Computed values

When orthorhombic Al2Cu(0 0 1) surface [Immm, no. 71] (film thickness 8.3 Å) is calculated with PET-MAD-S 1.6 (machine-learned potential), the surface energy γ is 1.14 J/m2.
We ran SevenNet-l3i5 (machine-learned potential) on tetragonal GeSc2S4 [I-4m2, no. 119] and found that its ΔE_f is -1.34 eV/atom.
In experiments on bulk InSb (F-43m), the band gap is 0.16 eV. When InSb-I(1 1 0) surface (film thickness 11.7 Å) is calculated with r2SCAN+rVV10, the calculated direct gap E_g,dir is 0.768 eV.
We ran SevenNet-l3i5 (machine-learned potential) on orthorhombic CaC2(0 0 1) surface [Cmcm, no. 63] (film thickness 4.8 Å) and found that its surface energy γ is 0.66 J/m2.
We ran DFT-PBEsol on trigonal ordered Cd0.75Zn0.25Se(11-20) surface [P3m1, no. 156] (film thickness 10.5 Å) and found that its surface energy γ is 0.28 J/m2.
We ran DFT-PBEsol on tetragonal RhCuAl4(1 0 0) surface [I422, no. 97] (film thickness 9.0 Å) and found that its electronic DOS in a window of about ±0.2 eV centered on the Fermi energy is 0.392 states/eV per atom.
Measurements on CdSe (wurtzite, P63mc) find an electron affinity of 4.95 eV (300 K). We ran RPBE on cubic CdSe(1 1 0) surface [F-43m, no. 216] (film thickness 8.6 Å) and found that its conduction band minimum below the vacuum level is 4.09 eV.
Measurements on TiSi (Pnma) find a formation enthalpy of -39.2 kcal/mol, or -0.85 eV/atom (298 K). When orthorhombic TiSi [Cmmm, no. 65] is calculated with DFT-PBEsol, the ΔE_f is -0.62 eV/atom.
Experimentally, bulk BiSb3Te6 (alloy, R-3m) has a band gap of 0.17 eV (FTIR absorption edge). We ran PBEsol+D3 on a sheet of monoclinic BiSb3Te6 [Pm, no. 6] (2-layer) and found that its calculated bandgap is 0.45 eV.
We ran DFT (r2SCAN) on Pb substituting for Al (site 2 of 2) in ScAl3N4 [Pmm2] (1 in 12) and found that its M_tot per cell is 1 Bohr magnetons and its max. atomic spin moment m_s is 0.196 Bohr magnetons.
When rhombohedral BaFe2HfO6 [R3, no. 146] is calculated with DFT-PBE, the max. atomic spin moment m_s is 3.737 Bohr magnetons.
We ran AM05 on cubic V6CoNi [Pm-3, no. 200] and found that its electronic DOS in a window of about ±0.4 eV centered on the Fermi energy is 1.097 states/eV per atom.
We ran rev-vdW-DF2 on chalcopyrite MgSiN2(1 1 0) surface (film thickness 4.9 Å) and found that its conduction band minimum below the vacuum level is 3.34 eV.
In experiments on bulk GeO2 (hexagonal, quartz type, P3121), the band gap is 6.6 eV. We ran HSE06@PBE on α-quartz GeO2(0001) surface [P3_221, no. 154] (film thickness 9.6 Å) and found that its calculated bandgap is 5.30 eV.
When tetragonal ScZrCu2 [P4/mmm, no. 123] is calculated with DFT-PBEsol, the electronic DOS in a window of about ±0.2 eV centered on the Fermi energy is 1.092 states/eV per atom and the Fermi velocity averaged over the Fermi surface is 2.743 10⁵ m/s.
When S substituting for N (site 1 of 4) in α-Si3N4 [P31c] (1 in 16) is calculated with DFT-PBEsol, the energy of substitution is 5.52 eV.
We ran PET-MAD-S 1.6 (machine-learned potential) on cubic Ga3BP4 [P-43m, no. 215] and found that its volume is 17.8 Å^3/atom.
When a (10-10) film of Al (~7 Å thick) is calculated with MS2, the WF is 4.20 eV.
When monoclinic Ga3AlN2P2 [Cm, no. 8] is calculated with DFT-PBE, the orientationally averaged effective hole mass (harmonic average) is 0.461 mₑ.
We ran DFT-PBE on the (111) surface of Ag [Fm-3m] (7.2 Å film) and found that its average nearest-neighbor distance is 2.917 angstrom, its film thickness t from the outermost nuclear positions is 4.750 angstrom and its closest atom–atom distance is 2.917 angstrom.
Measurements on LuTaO4 (P2/c) find a volume of 11.92 Å³/atom (diffraction). We ran DFT-PBE on monoclinic LuTaO4 [P2/c, no. 13] and found that its volume is 12.4 Å^3/atom.
We ran DFT (r2SCAN) on B19 Mg0.5Cd0.5 and found that its electronic DOS in a window of about ±0.2 eV centered on the Fermi energy is 0.320 states/eV per atom.
When NiSi2 [Fm-3m] is calculated with GFN1-xTB (tight binding), the bulk modulus K is 98 GPa.
In the lab, Si (Fd-3m) shows a volume of 20.02 Å³/atom (diffraction). We ran DFT (LDA) on diamond cubic Si [Fd-3m] and found that its volume is 20.0 Å^3/atom.
We ran DFT-PBEsol on a Si-on-Pb substitution (SiPb) in hexagonal La5Pb3Cl [P6_3/mcm, no. 193] (sublattice concentration 1/12) and found that its energy of substitution is 0.22 eV.
Experiment gives SnS (Pnma) an ionisation energy of 4.71 eV (single crystal, 300 K, XPS). We ran DFT-PBE on orthorhombic SnS(0 1 0) surface [Pnma, no. 62] (film thickness 6.0 Å) and found that its VBM depth below vacuum is 5.15 eV.
We ran WC on trigonal In3NPSb(11-20) surface [P3m1, no. 156] (film thickness 6.1 Å) and found that its VBM depth below vacuum is 4.58 eV.
We ran rVV10 on Nb on a lattice site (NbTa) in cubic Ta [Im-3m, no. 229] (sublattice concentration 1/32) (remark: doubtful: it includes the strain energy of another functional's geometry) and found that its energy of substitution is 0.04 eV.
We ran DFT-PBE on monoclinic ordered Hf0.5Ti0.5Si [P2_1/m, no. 11] and found that its electronic DOS in a window of about ±0.2 eV centered on the Fermi energy is 0.285 states/eV per atom.
We ran DFT-PBEsol on a neutral Te-on-Se antisite (site 5 of 5) in Cd6Se5Te [P3m1] (36-atom cell) and found that its calculated energy gap between occupied and unoccupied states is 0.062 eV.
When monoclinic BaSnO2 [P2_1/c, no. 14] is calculated with SevenNet-l3i5 (machine-learned potential), the G_H is 19.66 GPa and the polycrystalline Young's modulus (Hill) is 51.10 GPa.
We ran PET-OMat-S (machine-learned potential) on orthorhombic TaWMo2Si8 [Cmm2, no. 35] (remark: without LO-TO splitting) and found that its maximum zone-center phonon frequency (no LO-TO splitting) is 408 cm^-1.